r²SCAN run on Sr2Nb2O5 in P4/mmm finished: net magnetic moment = 0.08 μB/atom
r²SCAN run on Ca6La4Y2O15 in C2/m finished: volume = 15.3 Å³/atom
r2SCAN+U+rVV10 run on MnHgF₅ in C2/c finished: volume = 13.9 Å³/atom
r²SCAN run on SnK₂Si₃O₉ in R3 finished: volume = 14.7 Å³/atom; vs experiment: SnK2Si3O9 (P63/m): volume 13.75 Å³/atom (diffraction)
r2SCAN+U run on Ba3MnTa2O9 in P-3m1 finished: bulk modulus = 147 GPa
r2SCAN+U run on CuAgO₂ in C2 finished: computed band gap = 0.29 eV
r²SCAN run on W₄TaC₅ in R3m finished: net magnetic moment = 0.00 μB/atom
r2SCAN+U run on Na2MnNb2O5 in R3m finished: largest atomic moment = 3.82 μB, magnetisation = 0.00 T, lead of parallel spins over the best other order = -257 meV per magnetic atom
r2SCAN+rVV10 run on CuSe in P3̄m1 finished: net magnetic moment = 0.00 μB/atom
HSE run on Ir₂SnBa₄O₁₂ in R3̄m finished: computed band gap = 2.11 eV
r²SCAN run on La3Ti2N6 in I4/mmm finished: formation energy = -1.63 eV/atom
diffusion Monte Carlo on cohesion (with LDA's fixed nodes, against r2SCAN) run on wurtzite-derived Mg₂SbN₃ finished: correction by diffusion Monte Carlo to the cohesive energy = 0.04 eV per atom
r2SCANh run on CoZnO₂ in Pna2₁ finished: formation energy = -1.52 eV/atom
r2SCAN+U run on SrLa2MnO6 in P21 finished: largest atomic moment = 2.57 μB, magnetisation = 0.00 T, lead of parallel spins over the best other order = -0.9 meV per magnetic atom
r²SCAN run on Ga₂BaO₄ in Imm2 finished: net magnetic moment = 0.00 μB/atom
PBEsol+DMFT at 600 K with a fixed double counting run on Al₂Ru₃MnZr₆O₂ in R3̄m, double counting: fixed, bands: pbesol, kelvin: 600 finished: magnetic ions' share of the states at the poorer edge of the gap by DMFT, taken as 0 if there is no gap or a wide band sets it = 0.00 %